The (10-10) face of Ag3 As2 Ca3 Sb1 [P-62m, no. 189] (18.7 Å film) was studied in PET-OMat-S (machine-learned potential), where its surface energy equals 0.8 J m⁻².
The (1 0 0) face of Ga1 In4 P5 [I-4m2, no. 119] (4.1 Å film) was studied in DFT-HSE06, where its EA equals 3.6 eV.
The neutral V_Rh defect in Ag1 Ca2 N1 Rh1 [P4/mmm, no. 123] (30-atom cell, from the pure elements) was studied in DFT-PBEsol, where its formation energy equals 2.5 eV.
The neutral V_F defect (site 2 of 3) in Cs1 F7 Sc2 [Cmmm, no. 65] (30-atom cell, from the pure elements) was studied in DFT-HSE06 (remark: doubtful: it includes the strain energy of another functional's geometry), where its formation energy equals 6.8 eV.
Within WC, the (10-11) face of O6 Ru2 Sr1 [P6_3/mcm, no. 193] (4.1 Å film) is found to have an IP of 5.4 eV.
Within HISS, Ca3 Cu1 N2 S1 [P4/mmm, no. 123] is found to have a magnetization M of 0.1 μB per atom.
Within DFT-HSE06, Ca3Ga2P4 [C2/c] is found to have a calculated band gap of 1.7 eV.
Within DFT-HSE06, Al3 Mo1 Nb12 [Pmmm, no. 47] is found to have an electronic density of states near the Fermi level (within about 0.4 eV) of 0.779 states/eV per atom.
Within PBEsol+D3, the Sb_Bi defect in Bi1 Mg1 Rb1 [P4/nmm, no. 129] (1 in 8) (remark: doubtful: it includes the strain energy of another functional's geometry) is found to have a ΔE_sub of -0.2 eV.
Within DFT-r2SCAN, the (0001) face of Mn1 Pt3 [P6_3/mmc, no. 194] (6.7 Å film) is found to have a surface energy of 1.6 J m⁻².
The neutral Ti_i defect in Ba2 O6 Ti1 Zr1 [Fm-3m, no. 225] (40-atom cell) was studied in DFT-PBEsol (remark: doubtful: the moment doesn't fit the electron count, so bands are partly filled on this k-mesh), where its calculated widest gap in the density of states around E_F equals 1.877 eV and its calculated ε(lowest unoccupied) − ε(highest occupied) equals 0.000 eV. When undoped Ba2 O6 Ti1 Zr1 (alloy, Pm-3m) is measured, the band gap is 3.3 eV (diffuse reflectance).
Sc3Mn2PdGe3 [Amm2] was studied in DFT-PBEsol (remark: not the ground state), where its a equals 3.850 Å, its b equals 11.25 Å, its c equals 6.652 Å, its mass per unit volume equals 6.559 g/cm³, its ⟨d_NN⟩ equals 2.567 Å and its minimum distance between any two atoms equals 2.440 Å.
Within HISS, the neutral Rh_Hf defect in Hf3 In3 Rh2 [P31m, no. 157] (48-atom cell) is found to have an electronic density of states near the Fermi level (within about 0.4 eV) of 0.332 states/eV per atom.
The (11-20) surface of Sc4Pt2AgZn [R-3m] (4.7 Å film) was studied in SevenNet-0 (machine-learned potential), where its surface energy equals 1.1 J m⁻².
Within DFT-r2SCAN, MgIrZn [Imma] is found to have an electronic density of states near the Fermi level (within about 0.4 eV) of 0.518 states/eV per atom.
Within DFT-r2SCAN, the neutral Rh_Ga defect in Ga2 La3 Rh4 [C2/m, no. 12] (27-atom cell) is found to have an electronic density of states near the Fermi level (within about 0.4 eV) of 0.606 states/eV per atom.